DFT results

Q: What does PET-OMat-S (machine-learned potential) give for a Bi-for-Sn substitution in Sr<sub>2</sub>Rh<sub>3</sub>Sn in R-3m, rhombohedral (1 out of 4)?
A: The substitution energy E<sub>sub</sub> is 0.55 eV.

Task: estimate the DFT (r2SCAN) result for Be<sub>2</sub>HgZnTeSe<sub>3</sub> in Cm, monoclinic.
Answer: orientationally averaged effective hole mass (harmonic average) 0.341 m0 and ΔH<sub>mix</sub> relative to Be<sub>2</sub>HgZnTe<sub>4</sub> (P3m1) and Be<sub>2</sub>HgZnSe<sub>4</sub> (P3m1) 33.77 meV per atom

Task: estimate the vdW-DF2 result for Pd<sub>3</sub>AuZn<sub>4</sub>(110) in P4/mmm, tetragonal (10.2 Å thick) (remark: doubtful).
Answer: density of states within about 0.2 eV of the Fermi energy 0.293 states/eV per atom

Task: estimate the PBEsol+U result for MnRh<sub>2</sub>S<sub>4</sub> in I4<sub>1</sub>/amd, tetragonal.
Answer: largest local magnetic moment (spin contribution) 4.176 μB

Q: What does DFT (PBEsol) give for FeCoSn<sub>4</sub> in I422, tetragonal?
A: The magnetic moment per atom is 0.15 μB per atom.

Task: estimate the DFT (r2SCAN) result for Ag<sub>4</sub>ZnCdGe<sub>2</sub>Se<sub>6</sub>Te<sub>2</sub> in Pm, monoclinic.
Answer: enthalpy of formation -0.28 eV per atom

Q: What does DFT (r2SCAN) give for Hf6PtTe2 in P-62m?
A: The enthalpy of formation is -0.63 eV per atom.

Task: estimate the optPBE-vdW result for an O-for-F substitution in PdNF in P-1, triclinic (1 out of 12) (remark: doubtful: it includes the strain energy of another functional's geometry).
Answer: substitution energy E<sub>sub</sub> 1.66 eV

Q: What does DFT (r2SCAN) give for L12 Ni3Sn in Pm-3m?
A: The volume per atom is 12.6 A^3/atom.
In experiments on it, the volume is 13.03 Å³/atom (diffraction).

Task: estimate the SevenNet-0 (machine-learned potential) result for Sc<sub>2</sub>TiAs<sub>3</sub> in I4/mmm, tetragonal.
Answer: elastic constant C<sub>44</sub> 24.00 GPa, Poisson's ratio (Hill) 0.326, longitudinal sound speed in the polycrystalline material 5.162 km s⁻¹, transverse acoustic velocity v<sub>T</sub> in polycrystalline form 2.626 km s⁻¹ and θ<sub>D</sub> from the mean sound velocity 326.1 K

Task: estimate the DFT (PBEsol) result for MgScPtAu in F-43m.
Answer: enthalpy of formation -0.89 eV per atom

Task: estimate the DFT (PBEsol) result for Au<sub>2</sub>ZnAl<sub>2</sub>(010) in Pmmn, orthorhombic (10.8 Å thick).
Answer: calculated band gap 0.00 eV

Task: estimate the DFT (PBEsol) result for the (001) surface of V in Im-3m (7.4 Å film).
Answer: calculated band gap 0.00 eV
In the lab, bulk V (Im-3m) shows a band gap of 0 eV (a metal, no gap).

Task: estimate the DFT (PBEsol) result for the (001) surface of Ni2HfSi in Pmma (18.1 Å film).
Answer: electron work function 4.12 eV

Q: What does MACE-MPA-0 (machine-learned potential) give for Pd<sub>6</sub>AgGa<sub>2</sub> in Fmmm, orthorhombic?
A: The volume per atom is 15.4 A^3/atom.

Q: What does DFT (r2SCAN) give for a S-for-Se substitution in Pd<sub>5</sub>ZnSe in P4/mmm, tetragonal (1 out of 4)?
A: The a-axis lattice constant is 3.949 Å, the unit-cell parameter c is 6.937 Å, the average distance from the dopant site to its 8 nearest neighbors is 2.483 Å and the relative variation of the volume per atom is -1.145 %.